Computed values

At the PBEsol level, TaSbNb₂C₂S₂ (space group Pmm2) ((1,1) superlattice) shows a density of 8.074 g/cm³, a mean distance to the nearest neighbour of 2.334 Å, a lattice constant a of 3.069 Å, a lattice constant b of 3.111 Å, a lattice constant c of 12.42 Å and a mean distance from Ta to its 6 nearest neighbours of 2.371 Å.
At the r2SCAN+D3(BJ) level, 1T-TiS₂ shows a density of 3.261 g/cm³, a mean distance to the nearest neighbour of 2.416 Å, a lattice constant a of 3.404 Å, a lattice constant c of 5.685 Å and a mean distance from S to its 3 nearest neighbours of 2.416 Å. When it is measured, the density is 3.22 g/cm³ (approximate) and a = 3.41, c = 5.69 Å (trigonal C6, 298 K).
According to LDA, VNbN₂ (space group P-6m2) has a density of 7.611 g/cm³, a mean distance to the nearest neighbour of 2.095 Å, a lattice constant a of 2.819 Å, a lattice constant c of 5.448 Å and a mean distance from V to its 6 nearest neighbours of 2.066 Å.
According to PBE, RbLaHf2O6 (space group Amm2) has a density of 7.882 g/cm³, a mean distance to the nearest neighbour of 2.201 Å, a lattice constant a of 8.311 Å, a lattice constant b of 5.842 Å, a lattice constant c of 5.879 Å and a mean distance from Hf to its 6 nearest neighbours of 2.088 Å.
At the PBE level, ZrCrN₂ (space group P4/mmm) shows a density of 6.521 g/cm³, a mean distance to the nearest neighbour of 2.204 Å, a lattice constant a of 3.145 Å, a lattice constant c of 4.409 Å and a mean distance from Zr to its 6 nearest neighbours of 2.217 Å.
At the PBE level, Co6AgIr (space group P-3m1) (2 + 2 superlattice) shows a density of 11.08 g/cm³, a mean distance to the nearest neighbour of 2.479 Å, a lattice constant a of 5.217 Å, a lattice constant c of 8.312 Å, a mean distance from Ir to its 12 nearest neighbours of 2.592 Å and a mean distance from Ag to its 12 nearest neighbours of 2.632 Å.
At the PBE level, NaLiTi₄O₆ (space group P-3m1) ((1,1) superlattice) shows a density of 4.383 g/cm³, a mean distance to the nearest neighbour of 2.127 Å, a lattice constant a of 3.034 Å, a lattice constant c of 15.09 Å, a mean distance from Na to its 6 nearest neighbours of 2.383 Å and a mean distance from Li to its 6 nearest neighbours of 2.189 Å.
At the PBEsol level, AlGaPAs (space group P-4m2) (4 + 4 superlattice) shows a density of 3.912 g/cm³, a mean distance to the nearest neighbour of 2.394 Å, a lattice constant a of 3.933 Å, a lattice constant c of 22.24 Å, a mean distance from Ga to its 4 nearest neighbours of 2.405 Å and a mean distance from Al to its 4 nearest neighbours of 2.412 Å.
According to PBEsol, rutile GeO₂ (space group P4₂/mnm) has a density of 6.106 g/cm³, a mean distance to the nearest neighbour of 1.890 Å, a lattice constant a of 4.435 Å, a lattice constant c of 2.893 Å and a mean distance from Ge to its 6 nearest neighbours of 1.900 Å. Experiment gives it a density of 6.3 g/cm³ (tetragonal) and a = 4.407, c = 2.862 Å (diffraction).
At the PBEsol level, Mn₂Fe₂Pt₂CoNi (space group Pm) ((1,1) superlattice) shows a density of 12.04 g/cm³, a mean distance to the nearest neighbour of 2.494 Å, a lattice constant a of 4.613 Å, a lattice constant b of 2.656 Å, a lattice constant c of 8.354 Å and a β of the conventional cell of 100.5 °.
At the PBE level, AlAg (space group P4/nmm) (2 + 2 superlattice) shows a density of 6.584 g/cm³, a mean distance to the nearest neighbour of 2.840 Å, a lattice constant a of 2.871 Å, a lattice constant c of 8.250 Å, a mean distance from Al to its 12 nearest neighbours of 2.862 Å and a mean distance from Ag to its 12 nearest neighbours of 2.912 Å.
According to PBE, Ba₂AgAuBi₂ (space group P-6m2) ((1,1) superlattice) has a density of 8.100 g/cm³, a mean distance to the nearest neighbour of 3.163 Å, a lattice constant a of 4.992 Å, a lattice constant c of 9.474 Å, a mean distance from Ag to its 3 nearest neighbours of 2.882 Å and a mean distance from Au to its 3 nearest neighbours of 2.882 Å.
According to PBEsol, Zn₄S₂TeSe (space group I-42m) has a density of 5.012 g/cm³, a mean distance to the nearest neighbour of 2.395 Å, a lattice constant a of 5.612 Å, a lattice constant c of 11.20 Å and a mean distance from Zn to its 4 nearest neighbours of 2.431 Å.
At the PBE+D3(BJ) level, Mo₂TeSSe₂ (space group R3m) ((1,1) superlattice) shows a density of 7.022 g/cm³, a mean distance to the nearest neighbour of 2.522 Å, a lattice constant a of 3.302 Å, a lattice constant c of 38.28 Å, a mean distance from S to its 3 nearest neighbours of 2.427 Å and a mean distance from Te to its 3 nearest neighbours of 2.699 Å.
According to r2SCAN, SnPbCSi (space group Pm) ((4,4) superlattice) has a density of 6.695 g/cm³, a mean distance to the nearest neighbour of 2.379 Å, a lattice constant a of 5.713 Å, a lattice constant b of 3.964 Å, a lattice constant c of 16.03 Å and a β of the conventional cell of 90.00 °.
According to PBEsol, Mn₂Fe₂CoNi (space group P4mm) ((2,2) superlattice) has a density of 8.398 g/cm³, a mean distance to the nearest neighbour of 2.413 Å, a lattice constant a of 2.780 Å, a lattice constant c of 17.36 Å, a mean distance from Co to its 8 nearest neighbours of 2.419 Å and a mean distance from Ni to its 8 nearest neighbours of 2.453 Å.
At the r2SCAN level, Cu2RhNiAl4 (space group Pmm2) shows a density of 6.469 g/cm³, a mean distance to the nearest neighbour of 2.519 Å, a lattice constant a of 2.950 Å, a lattice constant b of 4.145 Å, a lattice constant c of 8.325 Å and a mean distance from Cu to its 8 nearest neighbours of 2.562 Å.
At the r2SCAN level, NaLiSb₂Se₄ (space group P2₁/m) ((2,2) superlattice) shows a density of 4.817 g/cm³, a lattice constant a of 8.257 Å, a lattice constant b of 5.757 Å, a lattice constant c of 8.548 Å, a β of the conventional cell of 90.97 ° and a mean distance from Li to its 6 nearest neighbours of 2.961 Å.
According to PBEsol, SiSn (space group P-6m2) has a density of 4.541 g/cm³, a mean distance to the nearest neighbour of 2.479 Å, a lattice constant a of 4.220 Å, a lattice constant c of 6.963 Å and a mean distance from Sn to its 4 nearest neighbours of 2.650 Å.
According to PBEsol, Co₃SiGe (space group P-6m2) ((1,1) superlattice) has a density of 7.654 g/cm³, a mean distance to the nearest neighbour of 2.255 Å, a lattice constant a of 3.845 Å, a lattice constant c of 4.702 Å, a mean distance from Ge to its 3 nearest neighbours of 2.220 Å and a mean distance from Si to its 3 nearest neighbours of 2.396 Å.
At the PBEsol level, YAuZn (space group I4mm) shows a density of 9.864 g/cm³, a mean distance to the nearest neighbour of 2.880 Å, a lattice constant a of 3.567 Å, a lattice constant c of 9.293 Å and a mean distance from Au to its 14 nearest neighbours of 3.145 Å.
At the r2SCAN level, ZnCdS₂ (space group P4/mmm) ((1,1) superlattice) shows a density of 5.428 g/cm³, a mean distance to the nearest neighbour of 2.644 Å, a lattice constant a of 3.741 Å, a lattice constant c of 5.289 Å, a mean distance from Cd to its 6 nearest neighbours of 2.645 Å and a mean distance from Zn to its 6 nearest neighbours of 2.645 Å.
According to r2SCAN, Pb₂Cd₂Se₂TeS (space group Pc) ((2,2) superlattice) has a density of 7.262 g/cm³, a mean distance to the nearest neighbour of 2.802 Å, a lattice constant a of 7.450 Å, a lattice constant b of 8.429 Å, a lattice constant c of 7.440 Å and a β of the conventional cell of 110.5 °.
At the LDA level, CdZnO₂ (space group P4/mmm) shows a density of 7.753 g/cm³, a mean distance to the nearest neighbour of 2.235 Å, a lattice constant a of 3.171 Å, a lattice constant c of 4.469 Å and a mean distance from Cd to its 6 nearest neighbours of 2.240 Å.
At the PBE level, face-centered cubic Au shows a density of 18.21 g/cm³, a mean distance to the nearest neighbour of 2.939 Å, a lattice constant a of 4.157 Å and a mean distance from Au to its 12 nearest neighbours of 2.939 Å. When it is measured, the density is 19.32 g/cm³ (ccp, 293 K) and a = 4.079 Å (fcc, 298 K, X-ray diffraction).
According to PBE, FeRuCo₂Ni₂ (space group Pc) ((2,2) superlattice) has a density of 9.380 g/cm³, a mean distance to the nearest neighbour of 2.497 Å, a lattice constant a of 6.209 Å, a lattice constant b of 5.072 Å, a lattice constant c of 4.409 Å and a β of the conventional cell of 90.01 °.
At the PBE level, Mn₆ZnHgCN (space group P4mm) ((1,1) superlattice) shows a density of 8.411 g/cm³, a mean distance to the nearest neighbour of 2.112 Å, a lattice constant a of 3.987 Å, a lattice constant c of 7.719 Å, a mean distance from Zn to its 12 nearest neighbours of 2.708 Å and a mean distance from Hg to its 12 nearest neighbours of 2.875 Å.
At the PBE+D3(BJ) level, HfZrS₂Se₂ (space group P3m1) ((1,1) superlattice) shows a density of 5.922 g/cm³, a mean distance to the nearest neighbour of 2.589 Å, a lattice constant a of 3.672 Å, a lattice constant c of 11.81 Å, a mean distance from Hf to its 6 nearest neighbours of 2.604 Å and a mean distance from Zr to its 6 nearest neighbours of 2.619 Å.
At the PBE level, Nb₄AlGaC₂ (space group P-6m2) ((1,1) superlattice) shows a density of 7.011 g/cm³, a mean distance to the nearest neighbour of 2.352 Å, a lattice constant a of 3.126 Å, a lattice constant c of 13.78 Å, a mean distance from Ga to its 12 nearest neighbours of 2.983 Å and a mean distance from Al to its 12 nearest neighbours of 3.002 Å.
At the PBEsol level, Fe₂MnNiB₄ (space group Pm) ((1,1) superlattice) shows a density of 7.087 g/cm³, a mean distance to the nearest neighbour of 1.950 Å, a lattice constant a of 3.988 Å, a lattice constant b of 2.960 Å, a lattice constant c of 5.331 Å and a β of the conventional cell of 90.36 °.
According to PBEsol, Ti₂SeS (space group P2₁/c) ((2,2) superlattice) has a density of 5.468 g/cm³, a mean distance to the nearest neighbour of 2.441 Å, a lattice constant a of 6.700 Å, a lattice constant b of 5.926 Å, a lattice constant c of 6.326 Å and a β of the conventional cell of 90.06 °.
According to r2SCAN, Pb₂Si₂CGe₃ (space group Pmm2) has a density of 6.310 g/cm³, a mean distance to the nearest neighbour of 2.255 Å, a lattice constant a of 3.999 Å, a lattice constant b of 7.105 Å, a lattice constant c of 6.488 Å and a mean distance from Pb to its 2 nearest neighbours of 2.616 Å.